When unstrained CdTe (F-43m) is measured, the band gap is 1.56 eV (bulk). HSE06 predicts that zincblende CdTe (-1.6% uniaxial strain along [001]) has a calculated electronic band gap of 1.4 eV.

r2SCAN gives Ti8CN3 [P2/m, no. 10] (+4.5% uniaxial strain along [010]) a calculated electronic band gap of 0.0 eV.

As measured, CuGaSe2 (I-42d) has a band gap of 1.68 eV (chalcopyrite, 300 K). HSE06 predicts that chalcopyrite CuGaSe2 has a calculated electronic band gap of 1.3 eV.

r2SCAN0 predicts that InAl2Sb3 [P1] (+4.5% uniaxial strain along [001], other dimensions held) has a calculated electronic band gap of 2.0 eV.

Experimentally, InAs0.5Sb0.5 (alloy, zinc blende, F-43m) has a band gap of 0.11 eV (film, 5 K, magneto-infrared transmission). rVV10 predicts that CuPt-ordered InAs0.5Sb0.5 [R3m, no. 160] (+1.2% shear strain between [1-100] and [11-20]) has a calculated electronic band gap of 0.0 eV.

PBE predicts that ordered Si0.5Sn0.5 [P3m1, no. 156] (+3% biaxial strain in the (0001) plane, other dimensions held) has a calculated electronic band gap of 0.0 eV.

PBE predicts that NbPtSiP [P4/nmm] has a calculated electronic band gap of 0.0 eV.

r2SCANh gives ScGaB2N4 [P-42m] (+1.6% uniaxial strain along [110], other dimensions held) a calculated electronic band gap of 3.4 eV.

RPBE gives ordered NiGe0.125Si0.875 [Cm, no. 8] a calculated electronic band gap of 0.0 eV.

HSE06@PBE gives ordered Mg0.5Cd0.5S [P3m1, no. 156] a calculated electronic band gap of 2.8 eV.

HSE06@PBE gives PbZn5S2Se4 [Cm, no. 8] a calculated electronic band gap of 1.7 eV.

PBEsol gives PdPt2Ni2 [Imm2, no. 44] a calculated electronic band gap of 0.0 eV.

HSE06 gives ordered InSe0.75S0.25 [R3m, no. 160] a calculated electronic band gap of 0.7 eV.

r2SCAN gives NbSn3S2Se6 [P3m1] a calculated electronic band gap of 0.0 eV.

HSE06@PBE predicts that Cd2BiTaO6 [R-3, no. 148] (-2% biaxial strain in the (0001) plane) has a calculated electronic band gap of 3.3 eV.

LDA gives ordered MgS0.25Se0.25Te0.5 [Aem2, no. 39] a calculated electronic band gap of 1.9 eV.